## HfZrAlN3 [I4mm]
PET-OMAD-S (machine-learned potential) results
remark: without LO-TO splitting
top zone-centre optical mode: 645 cm⁻¹

## strontium zinc nitride Sr2ZnN2 [I4/mmm], +2.25% equibiaxial strain in (001)
PBEsol results
a: 3.913 angstrom
lattice constant c: 12.60 angstrom
crystallographic density Dx: 4.624 g/cm³
nearest-neighbor distance averaged over all atoms: 2.086 angstrom
minimum distance from Sr to its nearest neighbors: 2.482 angstrom
maximum distance from Sr to its first-shell neighbors: 2.772 angstrom
measured: unstrained Sr2ZnN2 (I4/mmm): a = 3.857, c = 12.935 Å (diffraction)

## B2 ZnAu
PBEsol results
crystallographic density Dx: 14.21 g/cm³
nearest-neighbor distance averaged over all atoms: 2.710 angstrom
a: 3.130 angstrom
⟨dNN⟩ (Zn site, 8-fold coordination): 2.710 angstrom
measured: a = 3.151 Å (single crystal, 286 K, X-ray diffraction)

## Rb3KI4 [Pm-3m]
PBE0@PBE results
computed band gap Eg: 5.62 eV

## LaMg3 [Fm-3m]
SCAN results
atomic volume: 26.1 A^3/atom
measured: volume 26.16 Å³/atom (diffraction)

## rock salt BaS [Fm-3m], -1% equibiaxial strain in (001)
PBEsol results
νH: 0.274
longitudinal sound speed in the polycrystalline material: 4.375 km s⁻¹
transverse sound velocity vt of the polycrystalline aggregate: 2.441 km s⁻¹
ΘD (elastic): 256.6 K

## CaCdC2O6 [R-3]
PBEsol results
lowest zone-centre optic mode frequency (negative when imaginary): 93.27 cm⁻¹
isotropic average of the lattice thermal conductivity tensor at 300 K: 3.203 W/(m K)
lattice contribution to the thermal conductivity normal to the c axis at 300 K: 3.437 W/(m K)
lattice thermal conductivity in the c direction at 300 K: 2.735 W/(m K)
average lattice thermal conductivity of the isotopically pure crystal at 300 K: 3.222 W/(m K)

## zincite (ZnO), at 4 GPa
PBEsol results
remark: without LO-TO splitting
top zone-centre optical mode: 551 cm⁻¹
measured: ZnO (P63mc): highest zone-centre phonon 552 cm⁻¹ (the silent B1 mode, at 10 K, by inelastic neutron scattering, on a single crystal)

## Ta2WCN2 [P3m1]
PBE results
atomic volume: 10.8 A^3/atom

## barium chloride BaCl2 [Fm-3m], constrained to the SrCl2 lattice
HSE06 results
computed Eg^dir: 7.380 eV

## C [R-3m], -3% equibiaxial strain in (0001)
GFN1-xTB (tight binding) results
atomic volume: 8.1 A^3/atom
measured: unstrained C (Fd-3m): volume 5.67 Å³/atom (323 K, diffraction)

## hexagonal La2O3, -3.6% strain applied along the [0001] axis
LAK results
CBM effective mass: 1.20 m₀